Calculated properties

According to r2SCAN, Cu2HgSnSSe3 in Amm2 has an average volume per atom of 24.0 A^3/atom.
At the r2SCAN+D3(BJ) level, WSe₂ (tungsten diselenide) in P2₁/m, no. 11 shows a calculated energy band gap of 0.00 eV. When WSe2 (1T' single layer, P21/m) is measured, the band gap is 0.13 eV (monolayer, film, 10 K, ARPES).
According to rVV10, Al2In4N3As3 in Amm2 has an average volume per atom of 20.8 A^3/atom.
According to r2SCAN, Ni₃Ti in Pmmn, no. 59 has an a-axis length of 4.069 Å, a unit-cell parameter b of 5.056 Å, a c lattice constant of 4.466 Å, a crystal density of 8.095 g/cm³, an average distance from each atom to its closest neighbor of 2.492 Å and a shortest center-to-vertex distance in the Ti coordination polyhedron of 2.530 Å.
According to M05-2X, N₄Pb₂TiZr in P4mm, no. 99 (fixed Ba₂ZrTiN₄ cell) has a calculated energy band gap of 3.45 eV.
According to r2SCAN+rVV10, RhNi4Al5 in P3m1 (at 2 GPa) has an average volume per atom of 12.6 A^3/atom.
According to mBEEF, GeMn₂ in P6₃/mmc, no. 194 (-2% [0001] uniaxial strain) (remark: doubtful) has an elastic strain energy of 5.619 meV per atom and a longitudinal stress in uniaxial tension (+) or compression (−) of -1.938 GPa.
At the PBEsol level, Be₂P₃SbSn₂ in C2, no. 5 (fixed Be₂Sn₂P₃As cell) (remark: doubtful: the gap is so narrow that the bands may be crossed or inverted) shows a calculated smallest direct gap of 0.279 eV.
At the HSE06 level, AsF₆K₂Rb in Fm-3m, no. 225 shows a crystal density of 2.898 g/cm³, an average distance from each atom to its closest neighbor of 2.351 Å, an a-axis length of 9.314 Å and an average K-site bond length (12 nearest neighbors) of 3.306 Å.
At the MACE-MPA-0 (machine-learned potential) level, SSnSr₃ in Pm-3m, no. 221 shows an average volume per atom of 36.1 A^3/atom.
According to r2SCAN+SOC, ordered Mg₀.₅Zn₀.₅Pt₃ in Fm-3m, no. 225 ((111)-plane biaxial strain: -0.8%) has an average volume per atom of 14.8 A^3/atom.
According to WC, KTaO3 in Pm-3m (started as Pm-3m) has a Voigt–Reuss–Hill shear modulus of 128.3 GPa, an aggregate Young's modulus Y (VRH) of 317.8 GPa, an elastic tensor component C11 of 454.3 GPa, an elastic tensor component C12 of 76.33 GPa and an elastic tensor component C44 of 98.56 GPa. As measured, KTaO3 (Pm-3m) has a shear modulus of 124 GPa, a Young's modulus of 316 GPa, a C11 of 434.4 GPa (cubic perovskite, single crystal, Brillouin scattering), a C12 of 103 GPa (cubic, single crystal, 298 K) and a C44 of 107.1 GPa.
According to r2SCAN, Ba₂FInO₃ in P4/nmm, no. 129 has a CBM effective mass of 0.38 m_e.
At the r2SCAN level, Au₂SSe₂Si in Cmc2₁, no. 36 shows a CBM effective mass of 0.59 m_e.
At the MACE-MPA-0 (machine-learned potential) level, Fe₂NiPtSn₄V₄ in I-4, no. 82 (remark: without LO-TO splitting) shows a highest Γ-point phonon frequency of 254 cm-1.
At the PET-OMat-S (machine-learned potential) level, scheelite-type lutetium orthovanadate (+0.8% [100] uniaxial strain) shows an average volume per atom of 11.6 A^3/atom. Measurements on unstrained LuVO4 (I41/amd) find a volume of 12.80 Å³/atom (298 K, diffraction).
At the PET-OMat-S (machine-learned potential) level, CuHfRhZn in I-4m2, no. 119 shows an elastic tensor component C44 of 65.82 GPa and an isotropic Poisson ratio (VRH) of 0.414.
According to PBEsol, ordered Hf₀.₇₅Ti₀.₂₅O₂ in R-3m, no. 166 (under 4 GPa pressure) has a CBM effective mass of 2.21 m_e.
At the vdW-DF3-opt1 level, MgSTe₄Zn₄ in I-4m2, no. 119 shows an average volume per atom of 27.2 A^3/atom.
According to PBEsol, CdGa₂Sc₄Zn in P4/mmm, no. 123 has an average volume per atom of 18.8 A^3/atom.
At the PBEsol level, Ca2Ta2O7 in Fd-3m shows an E_form of -3.13 eV/atom.
At the r2SCAN level, NaAgBaMnV2O8 in P3m1 shows a net spin moment of 0.36 Bohr magnetons per atom.
At the PBEsol level, VW2Si6 in Immm (-0.8% uniaxial strain along [100]) shows a DOS within ~0.2 eV of EF of 0.306 states/eV per atom, an elastic strain energy of 0.705 meV per atom and a longitudinal stress in uniaxial tension (+) or compression (−) of -2.128 GPa.
According to r2SCAN+D3(BJ), InSbSeTe₂ in R3m, no. 160 (under 6 GPa pressure) has an a-axis length of 4.071 Å, a c lattice constant of 27.77 Å, a crystal density of 7.133 g/cm³, an average distance from each atom to its closest neighbor of 2.862 Å, a shortest center-to-vertex distance in the Te coordination polyhedron of 2.826 Å and a maximum distance from Te to its first-shell neighbors of 2.907 Å.
At the G0W0+BSE level, CNORb in R3m, no. 160 (fixed KNCO cell) shows a binding energy of the first direct exciton of 2.295 eV, a first bright exciton energy EX of 5.786 eV and a n at 589 nm including e–h interaction of 1.500.
At the PET-MAD-S 1.6+D3(BJ) (machine-learned potential) level, CH4 in I-43m (at 0.5 GPa) shows an average volume per atom of 8.5 A^3/atom.
According to r2SCAN+D3(BJ), CFN in Imm2, no. 44 (remark: doubtful) has an average volume per atom of 15.9 A^3/atom.
According to PBEsol, Sr3Zn4Si2 in C2/m has a DOS within ~0.2 eV of EF of 0.453 states/eV per atom.
According to HSE06, ordered Zn₀.₅Mg₀.₅Se in Cm, no. 8 (atomic ordering with Pm symmetry) has a crystal density of 4.160 g/cm³ and an average distance from each atom to its closest neighbor of 2.496 Å.
At the PBEsol+DMFT level, AlNi₅Se₂ in I4/mmm, no. 139 ((001)-plane biaxial strain: +2.25%) shows a maximum PM-phase persistent d-shell moment of 0.093 μB, a largest instantaneous d-shell magnetic moment of 1.020 μB and a quasiparticle mass enhancement 1/Z of 1.424.
At the OFR2 level, Fe₅S₈V in Pm, no. 6 shows a DOS within ~0.4 eV of EF of 0.730 states/eV per atom.
At the PET-OMat-S (machine-learned potential) level, GeIn₂S₄ in I-4m2, no. 119 (under 2 GPa pressure) shows an average volume per atom of 21.5 A^3/atom.